Within GGA-PBEsol, AsLi<sub>2</sub>Tl [Fm-3m] is found to have a lowest optical phonon at the zone centre (negative if imaginary) of 40.52 cm⁻¹.
CsK2RbAu2P2 [Pm] was studied in DD-RSH-CAM, where its theoretical smallest direct gap equals 1.938 eV.
Within r²SCAN, Br<sub>5</sub>CsMgRb<sub>2</sub> [Immm] is found to have a formation energy of -2.0 eV per atom.
CuPt<sub>5</sub>Zn<sub>2</sub> [I4/mmm] was studied in r²SCAN, where its phonon-limited resistivity at 300 K equals 11 μΩ cm.
AsBeCaH [P3m1] was studied in HSE, where its theoretical smallest direct gap equals 3.069 eV and its hole mass (harmonic mean over directions) equals 0.557 m_e.
CaMgPSbSr [Cmc2<sub>1</sub>] was studied in GGA-PBEsol, where its transverse speed of sound in a polycrystal equals 2.693 km/s and its elastic Debye temperature equals 293.7 K.
ordered Mg<sub>0.5</sub>Zn<sub>0.5</sub>O [P4/mmm] was studied in HSE, where its theoretical smallest direct gap equals 4.669 eV. Experimentally, Mg0.5Zn0.5O (alloy, P63mc) has a band gap of 4.5 eV (film).
Al<sub>2</sub>CaGaSi [I4mm] was studied in r²SCAN, where its formation energy equals -0.3 eV per atom.
Within AM05, ordered CdSi<sub>0.5</sub>Ge<sub>0.5</sub>PBi [C2] is found to have an energy of mixing from CdGePBi and CdSiPBi in the I212121 structure of -1.312 meV/atom.
HfSiO4 [I41/amd] (+2% biaxial strain in the (100) plane) was studied in PET-MAD-S 1.6 (machine-learned potential), where its mean lattice thermal conductivity at 300 K equals 14.98 W/(m K), its lattice thermal conductivity across the c axis at 300 K equals 14.07 W/(m K), its lattice thermal conductivity along the c axis at 300 K equals 16.80 W/(m K) and its mean lattice thermal conductivity at 300 K with a single isotope of each element equals 15.08 W/(m K). As measured, unstrained HfSiO4 (I41/amd) has a thermal conductivity of 11 W/(m K) (polycrystal, 295 K) and a thermal conductivity of 13.3 W/(m K) (polycrystal, 97.6% dense, 303 K, laser flash and hot disk).
Within r2SCAN+SOC, ordered Ba<sub>2</sub>Sb<sub>0.5</sub>As<sub>0.5</sub> [Cmcm] is found to have a formation energy of -1.1 eV per atom.
AuPbSb [F-43m] was studied in PET-OMat-S (machine-learned potential), where its formation energy equals -0.1 eV per atom.
ordered Hg<sub>0.25</sub>Zn<sub>0.75</sub>Se [P3m1] was studied in Stillinger-Weber (force field), where its volume equals 24 Å³ per atom.
Au<sub>3</sub>Cu<sub>5</sub> [Cmmm] (+1.2% biaxial strain in the (001) plane) was studied in EAM (force field), where its volume equals 14 Å³ per atom.
Within PET-OMat-S (machine-learned potential), CoIn<sub>2</sub>Ni<sub>2</sub> [P3m1] is found to have an elastic constant C44 of 47.77 GPa, a Poisson's ratio (Hill average) of 0.383, a longitudinal speed of sound in a polycrystal of 4.096 km/s, a transverse speed of sound in a polycrystal of 1.782 km/s and an elastic Debye temperature of 237.8 K.
rock-salt hafnium nitride (+0.8% uniaxial strain along [111]) was studied in CHGNet 0.3.0 (machine-learned potential), where its volume equals 12 Å³ per atom. In the lab, unstrained HfN (Fm-3m) shows a volume of 11.53 Å³/atom (diffraction).